DFT results

| Formula | Space group | Case | measured | Theory | Remark | net magnetization [Bohr magnetons per atom] |
|---|---|---|---|---|---|---|
| La$_{2}$MnO$_{4}$ | I4/mmm | - | - | LDA | - | 0.54 |
| Cr$_{2}$GaN | R3m | alternating spin-up and spin-down (11$\bar{2}$0) planes | - | r²SCAN | - | 0.00 |
| V₂W₂STe₇ | P3m1, #156 | biaxially strained by +1% in the (0001) plane | - | HSE | - | 0.17 |
| VFe | P4/nmm | - | VFe (Pm-3m): net moment 0.41 μB/atom (roughly) | r²SCAN | doubtful | 0.72 |
| Ti2CrIr2CuGa2 | P-4m2 | - | - | MS-PBEl | - | 0.19 |
| PbNi$_{2}$Cl$_{6}$ | P$\bar{3}$1m | - | - | HSE | - | 0.44 |
| FeB | Cmcm | spins parallel | FeB (Pnma): saturation moment per atom 0.56 μB (extrapolated to 0 K) | LDA | - | 0.52 |
| vanadium dioxide (VO$_{2}$) | Pa$\bar{3}$ | in the SnO$_{2}$ lattice | - | r²SCAN | - | 0.33 |
| Cu$_{4}$As$_{6}$N$_{12}$O | I$\bar{4}$3m | under an applied pressure of 3 GPa | - | GGA-PBEsol | - | 0.09 |
| FeCoPtNi | Pmmm | - | Fe0.25Co0.25Ni0.25Pt0.25 (alloy, Fm-3m): saturation moment per atom 1.456 μB (50 K, isothermal magnetization curve) | GGA-PBEsol | - | 1.38 |
| Li$_{3}$NpS$_{4}$ | C2/c | - | - | LDA | - | 0.25 |
| VS2 | R3m | at 0.5 GPa | - | rev-vdW-DF2 | - | 0.22 |
| CoNi$_{12}$Cu$_{3}$ | P4/mmm | - | - | LDA | - | 0.49 |
| Ba$_{3}$SrRh$_{2}$O$_{9}$ | P$\bar{3}$m1 | - | - | r²SCAN | - | 0.27 |
| CaFeIrGe$_{2}$ | I$\bar{4}$m2 | - | - | BLYP | - | 0.18 |
| CrHfTaC$_{3}$ | Imm2 | - | - | r²SCAN | - | 0.42 |